DFT results

[DFT-PBEsol] potassium tantalum bismuth oxide K2TaBiO6 (Fm-3m): formation energy = -1.9 eV/atom
[DFT (r2SCAN)] LaPdSn intermetallic (P-62m), uniaxial ε_[11-20] = +4.5%, ε_⊥ = 0: mean distance to the nearest neighbour = 2.983 Å, shortest distance from La to its first shell of neighbours = 3.150 Å, longest distance from La to its first shell of neighbours = 3.562 Å
[hybrid DFT (HSE06)] cobalt molybdenum nitride CoMoN2 (P63/mmc) (remark: doubtful): theoretical band gap = 0.3 eV
[DFT (r2SCAN)] aluminum boride AlB (R3m): lattice constant a = 2.997 Å, lattice constant c = 17.12 Å, density = 2.827 g/cm³, mean distance to the nearest neighbour = 1.956 Å
[DFT-PBEsol] ZrWB4 (Immm) (remark: without LO-TO splitting): highest zone-center phonon frequency = 846 cm-1
[MS-PBEl] BMg3N3 (P4/mmm), 16 GPa: volume = 10 Å³/atom; vs observed: BMg3N3 (P63/mmc) at ambient pressure: volume = 12.46 Å³/atom (diffraction)
[DFT-PBEsol] C5HfSi2Ta2 (P3m1): lowest optical phonon at the zone centre (negative if imaginary) = 41.10 cm⁻¹
[mBEEF] LiNbO3-type GeO3Zn: formation energy = -1.7 eV/atom